Experiment gives Cr2 Se4 Zn1 (Fd-3m) a band gap of 1.3 eV (295 K, optical). Calculations on Cr2 Se4 Zn1 [Fd3̄m] with SCAN yield a calculated band-gap energy of 0.58 eV. With DFT (PBEsol), we obtain for a sheet of BaSb2Te4 a calculated band-gap energy of 0.79 eV.